Calculated properties

Calculations on Li2Fe3TeO8 in P63mc (+2.25% biaxial strain in the (0001) plane) with GGA-PBE (remark: doubtful) yield an average DOS within approximately ±0.4 eV of the Fermi level of 0.477 states/eV per atom. With HSE, we obtain for BiNbSe4 in Cmmm a calculated E_g of 0.00 eV. Calculations on a sheet of Si with GGA-PBEsol yield a mean 2D Young's modulus of 70.32 N/m. With GGA-PBE, we obtain for HfSi in P63/mmc a density of 7.161 g/cm³, a mean distance to the closest neighbouring atom of 2.623 Å, an a of 4.592 Å, a c of 5.247 Å and a shortest Hf–X distance (X any atom) of 2.623 Å. Experiment gives HfSi (FeB type, Pnma) a density of 10.27 g/cm³. With TPSS, we obtain for Ag2TaNbO6 in R3 (+2.4% biaxial strain in the (0001) plane) a harmonic average of the effective mass of holes over crystal directions of 2.191 mₑ. Calculations on TaTiN2 in P4/mmm (+2.4% biaxial strain in the (001) plane) with CHGNet 0.3.0 (machine-learned potential) (remark: without LO-TO splitting) yield a maximum zone-center phonon frequency (no LO-TO splitting) of 328 cm-1. Calculations on Sn3N4 in P63/m (under an applied pressure of 20 GPa) with GGA-PBEsol yield an a of 8.388 Å, a c of 3.343 Å, a density of 6.720 g/cm³, a mean distance to the closest neighbouring atom of 1.961 Å and a mean distance d_avg of the 4 nearest atoms from the Sn site of 1.977 Å. Experiment gives Sn3N4 (γ, spinel, Fd-3m) at ambient pressure a density of 7.42 g/cm³. Calculations on hexagonal perovskite CsMgCl3 ((0001) in-plane biaxial strain of -0.5%) with GGA-PBE yield an average volume per atom of 29.8 Å³/atom. With GGA-PBE, we obtain for SrPbTi2O6 in Pmm2 ((010) in-plane biaxial strain of -2.25%) a calculated E_g of 1.81 eV. When Pb0.5Sr0.5TiO3 (alloy) is measured, the optical gap is 3.55 eV (film). Calculations on Ti4InAlO2 in P-6m2 (under biaxial strain of +1.6% in the (10-10) plane, other dimensions fixed) with GGA-PBE yield an average DOS within approximately ±0.2 eV of the Fermi level of 0.687 states/eV per atom, an E_strain of 7.242 meV/atom and an average in-plane stress (tensile positive) of 5.232 GPa. With GW (G0W0@PBE), we obtain for zinc-blende GaAs in F-43m (+1% biaxial strain in the (110) plane) a calculated E_g of 0.79 eV. When unstrained GaAs (cubic, F-43m) is measured, the band gap is 1.4 eV (298 K). Calculations on In3GaSe4 in P3m1 (+1% uniaxial strain along [11-20]) with PBE+D3(BJ) (remark: doubtful: the gap is so narrow that the bands may be inverted) yield an electron band mass of 0.06 mₑ. With DFT-LDA, we obtain for Hf2TiSe6 in P-3m1 (remark: doubtful: it includes the strain energy of another functional's geometry) an enthalpy of formation of -1.24 eV per atom. With MACE-MPA-0 (machine-learned potential), we obtain for HfCo6Ge4Si2 in P-6m2 ((11-20) in-plane biaxial strain of +1%) an average volume per atom of 13.1 Å³/atom. With GGA-PBEsol, we obtain for MnFeNi6 in Fm-3m an a of 7.001 Å, a density of 8.961 g/cm³, a mean distance to the closest neighbouring atom of 2.475 Å, a shortest center-to-vertex distance in the Mn coordination polyhedron of 2.475 Å and a longest Mn bond length in the first coordination shell of 2.475 Å. Calculations on GaAlO3 in Cm ((100) in-plane biaxial strain of -0.75%) with MACE-MPA-0 (machine-learned potential) yield an E_strain of 0.972 meV/atom and an average in-plane stress (tensile positive) of -2.013 GPa. With GGA-PBE, we obtain for bromellite (BeO) ((0001) in-plane biaxial strain of +0.5%) an average volume per atom of 7.0 Å³/atom. Experiment gives unstrained BeO (P63mc) a volume of 6.90 Å³/atom (diffraction). Calculations on LiCuPbN2 in P-4m2 (under an applied pressure of 8 GPa) with DFT-LDA (remark: doubtful) yield an average DOS within approximately ±0.2 eV of the Fermi level of 0.093 states/eV per atom. Calculations on CdGa2O4 in R3m ([1-100], [0001] shear strain component = +4.5%) with GGA-PBE yield a calculated direct band gap of 1.580 eV. In experiments on unstrained CdGa2O4 (Fd-3m), the band gap is 3.5 eV (powder, diffuse reflectance). With PET-MAD-S 1.6+D3(BJ) (machine-learned potential), we obtain for In5Ga3Se6S2 in P3m1 an elastic tensor component C44 of 9.44 GPa and a Poisson's ratio ν_H in the Hill approximation of 0.268. Calculations on GaBP2 in Ima2 with PET-MAD-S 1.6 (machine-learned potential) yield an average volume per atom of 15.7 Å³/atom. Calculations on a free-standing 2D crystal of GeSb2SeTe3 (uniaxially strained by -1% along a shortest lattice vector) with GGA-PBE (remark: doubtful) yield a harmonic average of the effective mass of holes over crystal directions of 0.942 mₑ. Calculations on PdPb4 in Ccce ([010] axis strained uniaxially by -1%) with GGA-PBEsol yield a calculated E_g of 0.00 eV. Calculations on antiperovskite Ca3SnO ([001], [110] shear strain component = +4.5%) with r²SCAN yield a mean distance to the closest neighbouring atom of 2.603 Å, a shortest center-to-vertex distance in the Ca coordination polyhedron of 2.414 Å and a longest Ca bond length in the first coordination shell of 2.414 Å. Calculations on Ti2Pd2AlP in R3m with GGA-PBEsol yield a calculated direct band gap of 0.546 eV. Calculations on Pb2GaSbO6 in P4/mmm with GGA-PBE (remark: without LO-TO splitting) yield a maximum zone-center phonon frequency (no LO-TO splitting) of 663 cm-1. Calculations on Hf2ZrGeO8 in P-4m2 with GGA-PBE yield an enthalpy of formation of -2.89 eV per atom. With CHGNet 0.3.0 (machine-learned potential), we obtain for Cd4Se3S in P-43m ((001) in-plane biaxial strain of +1%) an average volume per atom of 29.1 Å³/atom. Calculations on hexagonal La2O3 in P-3m1 (at 6 GPa) with GGA-PBE yield an average volume per atom of 15.9 Å³/atom. In the lab, La2O3 (Ia-3) at ambient pressure shows a volume of 18.62 Å³/atom (diffraction). With GGA-PBE, we obtain for MnCrAl2 in Fm-3m (same cell size and shape as MnCrGa2) an average DOS within approximately ±0.2 eV of the Fermi level of 0.531 states/eV per atom, a ⟨v_F⟩ of 3.887 10⁵ m/s, a spin polarisation in the vicinity of the Fermi level of -55.94 % and a maximum local spin moment of 2.164 μ_B. Calculations on a sheet of BiSbS3 with PBE+D3 yield an EA of 5.32 eV. Calculations on rock-salt NbC in Fm-3m with vdW-DF-cx yield an average DOS within approximately ±0.2 eV of the Fermi level of 0.373 states/eV per atom, a ⟨v_F⟩ of 7.944 10⁵ m/s, a Voigt–Reuss–Hill shear modulus of 205.1 GPa, a Young's modulus (Voigt–Reuss–Hill average) of 505.6 GPa, an elastic tensor component C11 of 694.5 GPa and an elastic tensor component C12 of 125.9 GPa. When it is measured, the shear modulus is 188 GPa (B1, 300 K), the Young's modulus is 580 GPa, the C11 is 620 GPa (rock salt, single crystal) and the C12 is 200 GPa (rock salt, single crystal).